First-principles data

Compound, Space group, Case, experimental value, Method, V/N [Å³/atom]
In5NP2As2, No. 160, at 4 GPa, -, LDA, 22.7
NaBO2, No. 36, +1.5% uniaxial strain along [010], unstrained NaBO2 (R-3c): volume = 11.08 Å³/atom (diffraction), vdW-DF3-opt2, 12.8
AgCuAl2S4, No. 121, -, -, r2SCAN+D3(BJ), 19.4
In2Ga3P4Sb, No. 160, -0.8% biaxial strain in the (0001) plane, -, SOGGA, 23.3
CoPtH6, No. 148, -, -, mBEEF, 7.3
paramontroseite VO2, -, -1% biaxial strain in the (001) plane, unstrained VO2 (Pnma): volume = 11.21 Å³/atom (diffraction), optPBE-vdW, 10.7
HfTiCu, No. 107, -, -, PBEsol, 16.4
H4FeO2Br2, No. 12, -, -, LDA+U, 12.4
Cs2Ca2AsSb, No. 99, -, -, r2SCAN, 40.4
CuZnHgBS4, No. 82, -, -, PBEsol, 17.4
SnWO5, No. 38, -, -, HSE06, 13.8
Co6Zn3Si2Ge, No. 65, -, -, r2SCAN+SOC, 11.0